DFT results

| crystal | space group | case | observed | method | bulk modulus [GPa] |
|---|---|---|---|---|---|
| YAlAs₂ | No. 123 | on the lattice of ScAlAs2 | - | GGA-PBEsol | 122 |
| fcc Pt | - | - | bulk modulus = 274.1 GPa (single crystal, 300 K, inelastic X-ray scattering) | GGA-PBE | 246 |
| hexagonal close-packed Tc | - | - | bulk modulus = 278 GPa (hcp, polycrystal, 298 K) | GGA-PBE | 302 |
| WZ AlAs | - | - | AlAs (F-43m): bulk modulus = 77.2 GPa | r²SCAN | 76 |
| WNb | No. 221 | - | - | PET-OMat-S (machine-learned potential) | 227 |
| Zn₄Te₃Se | No. 215 | - | - | PET-OMat-S+D3(BJ) (machine-learned potential) | 50 |
| Ti₂V₂Si₃Pd | No. 6 | - | - | PET-OMat-S (machine-learned potential) | 152 |
| SnSi₃ | No. 63 | - | - | GGA-PBEsol | 76 |
| Cs₃HBr₂ | No. 187 | - | - | PET-MAD-S 1.6 (machine-learned potential) | 11 |
| In2AlN3 | P-3m1 | - | - | GGA-PBE | 184 |
| Mg4VN4 | P-43m | - | - | MACE-MPA-0 (machine-learned potential) | 128 |
| Li₆NiCl₈ | No. 225 | - | - | MACE-MPA-0 (machine-learned potential) | 32 |